First-principles data

crystal, symmetry, method, volume [Å³/atom], experimental value
orthorhombic CdSO4 (anhydrous cadmium sulfate), Cmcm, r2SCAN meta-GGA, 12, CdSO4 (Pmn21): volume = 12.12 Å³/atom (diffraction)
orthorhombic Ge4MgO10Zn, Amm2, rigid-ion Morse (force field), 11, -
cubic CdO4Zn3, P-43m, DFT (PBEsol), 13, -
monoclinic AlAs3GaIn2P, Cm, r2SCAN meta-GGA, 25, -
rhombohedral KPt2Se3, R-3m, PET-MAD-S 1.6 (machine-learned potential), 26, -
hexagonal C2NNb3, P6322, DFT (PBE), 11, -
tetragonal AsIn4N2P, P-42m, DFT-LDA, 20, -
monoclinic AlAsGa3P3, Cm, PET-OMat-S (machine-learned potential), 22, -